Computed values

Er8GdEu7Te16 (R-3m, #166) by r2SCAN+rVV10 -> shear modulus 32 GPa, Young's modulus 81 GPa
Ag2TiTeO6 (R3) by HSE06 hybrid DFT -> volume 13.3 Å³ per atom
V5Ge3B (P63/mcm, #193) by r2SCAN meta-GGA -> shear modulus 127 GPa, Young's modulus 289 GPa
Zr4ScN5 (Immm, #71) by RPBE -> adsorption energy of O by RPBE -0.902 eV
ordered LiMg0.5Cd0.5As (P-4m2, #115) by HSE06 hybrid DFT -> volume 20.1 Å³ per atom
D0a Ni3Ta by derived from r2SCAN, and from the RPA on the lowest face (on RPBE's orbitals, with r2SCAN's relaxation) -> ratio of shear modulus times atomic spacing to surface energy by the RPA 7.9
GaFe5 (Cmmm, #65) by r2SCAN meta-GGA -> formation energy -0.07 eV per atom
SrLa4Pt4 (I4/m) by r2SCAN meta-GGA -> magnetic moment 0.00 μB per atom
AuBiO2 (P21/m, #11) by HSE06 hybrid DFT -> calculated least direct gap 2.45 eV
(111) Ir7Mn surface (Fm-3m, #225) by RPBE -> adsorption energy of H by RPBE -0.407 eV
fcc Au by DFT (PBEsol) -> volume 17.0 Å³ per atom; vs lab value: volume = 16.88 Å³/atom (293 K, diffraction)
(10-13) Ni3SrGe2 surface (P63/mmc, #194), spin polarization neglected by r2SCAN meta-GGA -> work function 3.81 eV